Simulation summary

| Compound | Symmetry | System | Theory | Remark | Result | experiment |
|---|---|---|---|---|---|---|
| BiSbTe3 | - | neutral Bi antisite on the Sb site in a sheet, supercell of 20 atoms | HSE06@PBE | - | conduction band minimum below the vacuum level 4.06 eV | - |
| Cu2Sb-type manganese aluminum germanide | P4/nmm | - | DFT (PBEsol) | - | DOS within ~0.2 eV of E_F 0.563 states/eV per atom; DOS spin polarization near E_F -36.10 %; largest atomic spin magnetic moment 1.818 μ_B | ordered moment = 1.4 μB (powder, for Mn, neutron diffraction) |
| alpha′-Ag3In | - | - | r²SCAN+SOC | doubtful | DOS within ~0.2 eV of E_F 0.299 states/eV per atom | - |
| lithium strontium lead nitride Li4SrPb3N4 | I-42m | - | revTPSS | - | DOS within ~0.4 eV of E_F 0.268 states/eV per atom | - |
| ClTe8Zn9 | Cm | middle dopant–dopant configuration | PBE+D4+U | doubtful: it includes the strain energy of another functional's geometry | energy change ΔE on forming the pair from isolated defects 0.060 eV | - |
| niobium tungsten molybdenum sulfide NbWMo2S8 | Pmm2 | neutral S vacancy (site 4 of 4), supercell of 24 atoms | DFT (PBEsol) | - | DOS within ~0.4 eV of E_F 0.236 states/eV per atom | - |
| In2TeSe | P4/mmm | - | MACE-MPA-0 (machine-learned potential) | - | θ_D from elastic constants 172.1 K | - |
| Ga2AlAs3 | I-4m2 | (100) surface, 10.2 Å film | HSEsol | - | calculated band gap 1.45 eV | - |
| GePd6Si2 | P3 | neutral Si vacancy (site 2 of 2), 27-atom simulation cell, with respect to the elemental phases | DFT (LDA) | doubtful: it includes the strain energy of another functional's geometry | formation energy E_f 3.21 eV | - |
| PtSe3TeZr | Cm | - | PBE+D3(BJ) | - | average interlayer distance d 6.244 Å | - |
| diiron arsenide(100) | P4/nmm | film thickness 7.1 Å | WC | - | calculated band gap 0.00 eV | bulk Fe2As (P4/nmm): band gap = 0 eV (metallic, no gap) |
| iridium molybdenum oxide IrMoO5 | Amm2 | (010) face, film thickness 7.9 Å | DFT (PBE) | - | DOS within ~0.2 eV of E_F 0.335 states/eV per atom | - |
| hexagonal yttrium disilicide | - | - | DFT (r2SCAN) | doubtful: it includes the strain energy of another functional's geometry | formation energy from the elements -0.56 eV/atom | - |
| scandium bismuth gallium oxide ScBi2GaO6 | R3 | Pb-on-Bi substitution (site 1 of 2), sublattice concentration 1/8 | DFT (LDA) | doubtful: it includes the strain energy of another functional's geometry | substitution energy E_sub 0.91 eV | - |
| AlInPSb | P3m1 | Zn-on-Al substitution, sublattice concentration 1/9 | mBJ | - | calculated largest energy gap near the Fermi level 0.683 eV; calculated highest occupied to lowest unoccupied eigenvalue gap 0.000 eV | - |
| titanium platinum silicide TiPtSi | F-43m | (110) face, film thickness 8.3 Å | rev-vdW-DF2 | - | conduction band minimum below the vacuum level 4.23 eV | - |